Compound	Space group	System	measured	Method	Result
C2 Cs2 Pd1	P3̄m1	-	volume = 29.02 Å³/atom (diffraction)	r2SCAN meta-GGA	volume 29 Å³/atom
N3 Ta1 Zn2	Cmc2₁	-	-	BSE on r²SCAN	linear dichroism of the N K edge 1.10 Mb; depth of the N K edge's first peak under the conduction band by the Bethe-Salpeter equation -1.5 eV
(011)-oriented Ca3 Pd1 Si3 surface	Cmcm	-	-	r2SCAN meta-GGA	surface energy 1.0 J/m2
Cl6 Hf1 Ni1	P3̄1c	-	-	Boltzmann equation in r²SCAN+rVV10	share of the lattice thermal conductivity that is tunnelling between modes at 300 K by the Boltzmann equation in r2SCAN 4.55 %; mean width of the phonons, as a share of their frequency, in r2SCAN with dispersion forces at 300 K 2.2 %
CuAlTeSe	Cc	-	-	r2SCAN meta-GGA	density 5.07 g/cm³; energy above competing phases 16 meV/atom; cohesive energy 3.65 eV/atom
(001)-oriented B1 Se4 Y5 surface	I4/m	-	-	r2SCAN meta-GGA	work function 2.7 eV
Mn2Ni	I4/mmm	double counting: fixed, bands: r2scan, kelvin: 600, wavelength: 5000	-	r²SCAN+DMFT at 600 K with a fixed double counting	paramagnet's gap in DMFT's optics 0.0 eV; reflectance at 5000 nm by DMFT 84 %; absorption coefficient at 5000 nm by DMFT 28.5 per μm; weight of the conductivity under 0.5 eV by DMFT, as a share of the bands' 54 %; solar absorptance of a flat surface by DMFT 34.3 %; daylight transmittance of a metal's 10 nm film by DMFT 20 %
pyrite-type CdO₂	-	temperature: 300, mass of: O, mass: 8.0	-	Boltzmann equation in r²SCAN, with O's mass set to 8	mean lattice thermal conductivity at 300 K by the Boltzmann equation in r2SCAN, with one element's mass changed 12.95 W/(m K); lattice thermal conductivity in its best direction at 300 K by the Boltzmann equation in r2SCAN, with one element's mass changed 12.95 W/(m K); lattice thermal conductivity in its worst direction at 300 K by the Boltzmann equation in r2SCAN, with one element's mass changed 12.95 W/(m K); ratio of the best direction's lattice thermal conductivity to the worst's at 300 K by the Boltzmann equation in r2SCAN, with one element's mass changed 1.00; mean lattice thermal conductivity with one isotope of each element at 300 K by the Boltzmann equation in r2SCAN, with one element's mass changed 13.32 W/(m K); mean width of the phonons, as a share of their frequency, at 300 K by the Boltzmann equation in r2SCAN, with one element's mass changed 2.21 %
(010)-oriented orthorhombic FeTe₂ surface	-	no spin	-	r2SCAN meta-GGA	surface energy 0.9 J/m2
triclinic CaSi₂O₅	-	-	-	r2SCAN meta-GGA	lattice thermal conductivity in its best direction at 300 K by the Boltzmann equation in r2SCAN 8.80 W/(m K); rise in the lattice thermal conductivity in r2SCAN at 300 K with one isotope of each element 0.58 %
Ga3 K1	I4̄m2	-	-	r2SCAN meta-GGA	lattice thermal conductivity along a at 300 K by the Boltzmann equation in r2SCAN 1.29 W/(m K); lattice thermal conductivity along b at 300 K by the Boltzmann equation in r2SCAN 1.29 W/(m K); lattice thermal conductivity along c at 300 K by the Boltzmann equation in r2SCAN 1.36 W/(m K); free path beyond which half of the heat is carried at 300 K by the Boltzmann equation in r2SCAN 23.9 nm; mean lattice thermal conductivity with one isotope of each element at 300 K by the Boltzmann equation in r2SCAN 1.32 W/(m K); share of the heat-carrying phonons' scattering that is by four-phonon collisions at 300 K by the Boltzmann equation in r2SCAN 8.0 %
Ag1 Al1 Si1 Te4	I4̄	-	-	r²SCAN+rVV10	volume 30 Å³/atom
Nb4CoSi	P4/mcc	(111) surface, no spin	-	r2SCAN meta-GGA	surface energy 2.7 J/m2
alpha-MnAs	P63/mmc	-	ordered moment = 2.7 μB (NiAs type, powder, for Mn, 293 K, magnetic form factor extrapolated to zero scattering vector, neutron diffraction), saturation magnetisation = 1.09 T (low temperature, T to 0 K)	r2SCAN meta-GGA	largest atomic moment 3.73 μB; magnetisation 1.23 T; size of the spin polarisation at Fermi level 8 %; lead of parallel spins over the best other order 72 meV per magnetic atom
O6 Pr3 Sc1	R3̄	-	-	HSE06 hybrid DFT	formation energy -3.5 eV/atom
(311)-oriented zinc-blende InAs surface	F4̄3m	-	InAs (F-43m): surface energy = 0.43 J/m² (single crystal, (110) face, indentation)	r2SCAN meta-GGA	surface energy 0.7 J/m2